DFT results

Compound	Symmetry	System	Method	Remark	Result	experiment
hexagonal close-packed Tm	-	-	LDA	doubtful: the result may have an error that comes from the set-up or the analysis	density of states within about 0.2 eV of the Fermi energy 10.41 states/eV per atom; average Fermi velocity 0.353 10⁵ m/s; spin polarisation of the electronic states near the Fermi level -91.65 %	-
half-Heusler MgAuSn	F-43m	-	PBEsol	-	density of states within about 0.2 eV of the Fermi energy 0.338 states/eV per atom; average Fermi velocity 10.12 10⁵ m/s	-
La<sub>2</sub>Ag<sub>4</sub>MgTl	No. 123	-	r2SCAN	-	density of states within about 0.2 eV of the Fermi energy 0.690 states/eV per atom	-
TiPtPd<sub>2</sub>Si<sub>4</sub>	No. 6	applied [010]–[001] shear of +4.5%	PBEsol	-	density of states within about 0.2 eV of the Fermi energy 0.498 states/eV per atom; total energy per atom referenced to zero strain 6.810 meV atom⁻¹; shearing stress 3.269 GPa	-
B33 ZrNi	Cmcm	-	PBEsol	-	density of states within about 0.2 eV of the Fermi energy 0.714 states/eV per atom; average Fermi velocity 3.181 10⁵ m/s; melting temperature 1499 K	melting point 1533 K (quoted from the Ni-Zr phase diagram)
WB<sub>4</sub>	No. 71	-	revTPSS	-	density of states within about 0.2 eV of the Fermi energy 0.079 states/eV per atom	-
SnReS<sub>4</sub>	-	sheet	PBE	doubtful	density of states within about 0.2 eV of the Fermi energy 0.165 states/eV per atom	-
NbZrSi<sub>4</sub>	No. 22	2.5 GPa	PBE	-	density of states within about 0.2 eV of the Fermi energy 0.223 states/eV per atom	-
Ni<sub>4</sub>SiHf<sub>3</sub>	No. 6	-	PBEsol	-	density of states within about 0.2 eV of the Fermi energy 0.586 states/eV per atom	-
η2-AlCu	C2/m	+1.6% uniaxial strain along [100]	LDA	-	density of states within about 0.2 eV of the Fermi energy 0.203 states/eV per atom	-
BaFe<sub>2</sub>PbO<sub>6</sub>	No. 123	(001)-plane biaxial strain: -2.4%	RPBE	-	density of states within about 0.2 eV of the Fermi energy 0.259 states/eV per atom; spin polarisation of the electronic states near the Fermi level -10.08 %; largest local spin magnetic moment μ<sub>spin</sub> 2.831 μB	-
SrPtSb	No. 187	(0001)-plane biaxial strain: -0.75%	PBEsol	-	density of states within about 0.2 eV of the Fermi energy 0.481 states/eV per atom; average Fermi velocity 6.259 10⁵ m/s; total energy per atom referenced to zero strain 1.887 meV atom⁻¹; mean in-plane stress (negative in compression) -1.608 GPa	-
ordered PtGe<sub>0.5</sub>Si<sub>0.5</sub>	No. 11	-	LDA	-	density of states within about 0.2 eV of the Fermi energy 0.250 states/eV per atom	-
TaAsCl	-	sheet, +1.6% uniaxial strain along the shortest lattice vector	WC	doubtful: the cells may differ in a second way, such as a distortion that only some of them made, so their differences needn't come from the stated change	density of states within about 0.2 eV of the Fermi energy 0.424 states/eV per atom	-
BN	No. 187	optimized from the WC prototype	GFN1-xTB (tight binding)	-	density of states within about 0.2 eV of the Fermi energy 0.332 states/eV per atom; average Fermi velocity 4.943 10⁵ m/s; E − E(P-6m2) 2371 meV atom⁻¹	-
orthorhombic PtSi	-	(001)-plane biaxial strain: -2.4%	PBE	doubtful: the k-mesh, or the interpolation on it, may be too coarse	density of states within about 0.2 eV of the Fermi energy 0.234 states/eV per atom	-
MnRuO<sub>3</sub>	No. 161	-	RPBE	doubtful	density of states within about 0.2 eV of the Fermi energy 0.398 states/eV per atom; spin polarisation of the electronic states near the Fermi level 97.88 %; largest local spin magnetic moment μ<sub>spin</sub> 3.526 μB	-
ZrVSe2Te2	-	sheet	PBEsol	-	density of states within about 0.2 eV of the Fermi energy 0.571 states/eV per atom; spin polarisation of the electronic states near the Fermi level 60.54 %	-
Zr2InC MAX phase	P63/mmc	+3% biaxial strain in the (0001) plane	r2SCAN+rVV10	-	density of states within about 0.2 eV of the Fermi energy 0.272 states/eV per atom	-
Ru<sub>2</sub>CTe	No. 31	(001)-plane biaxial strain: -0.8%	PBE	-	density of states within about 0.2 eV of the Fermi energy 0.583 states/eV per atom; total energy per atom referenced to zero strain 1.461 meV atom⁻¹; mean in-plane stress (negative in compression) -1.809 GPa	-
Mg<sub>2</sub>CdFeO<sub>4</sub>	No. 123	10 GPa	revTPSS	-	density of states within about 0.2 eV of the Fermi energy 0.347 states/eV per atom; spin polarisation of the electronic states near the Fermi level -68.80 %; largest local spin magnetic moment μ<sub>spin</sub> 2.824 μB	-
RuCo<sub>2</sub>	No. 164	with the lattice vectors of FeCo<sub>2</sub>	PBEsol	-	density of states within about 0.2 eV of the Fermi energy 1.346 states/eV per atom; average Fermi velocity 3.483 10⁵ m/s; spin polarisation of the electronic states near the Fermi level -12.64 %; largest local spin magnetic moment μ<sub>spin</sub> 1.121 μB; Drude plasma energy ħω_p averaged over directions 7.859 eV; Drude ħω_p (ab-plane component) 8.235 eV	-
PbSiCSn	R3m	on the lattice of GeSiCSn	rev-vdW-DF2	-	density of states within about 0.2 eV of the Fermi energy 0.307 states/eV per atom	-
Hg2SSe	Amm2	-	rVV10	-	density of states within about 0.2 eV of the Fermi energy 0.397 states/eV per atom; average Fermi velocity 5.318 10⁵ m/s	-
TaCoGe<sub>2</sub>Si<sub>2</sub>	No. 160	-	r2SCAN	-	density of states within about 0.2 eV of the Fermi energy 0.332 states/eV per atom	-
Pt2Ni2SiGe3	Pm	-	r2SCAN	-	density of states within about 0.2 eV of the Fermi energy 0.290 states/eV per atom	-
PbSi<sub>4</sub>	No. 119	-	PBEsol	-	density of states within about 0.2 eV of the Fermi energy 0.090 states/eV per atom	-
TiSTe	-	sheet, biaxial strain ε<sub>∥</sub> = +1%	PBE	doubtful	density of states within about 0.2 eV of the Fermi energy 0.397 states/eV per atom	-
SnSb	No. 187	with the lattice vectors of PbSb	LAK	-	density of states within about 0.2 eV of the Fermi energy 0.631 states/eV per atom	-
Mg<sub>2</sub>Ni<sub>3</sub>Ga	No. 166	uniaxial strain ε = +4.5% along [1-100]	PBEsol	-	density of states within about 0.2 eV of the Fermi energy 0.474 states/eV per atom; total energy per atom referenced to zero strain 13.85 meV atom⁻¹; uniaxial stress (tension positive) 7.238 GPa	-
NbMo	No. 65	-	PBEsol	-	density of states within about 0.2 eV of the Fermi energy 0.605 states/eV per atom; average Fermi velocity 7.904 10⁵ m/s	-
HfMoN2	P-6m2	+0.5% biaxial strain in the (11-20) plane	r2SCAN+rVV10	-	density of states within about 0.2 eV of the Fermi energy 0.559 states/eV per atom	-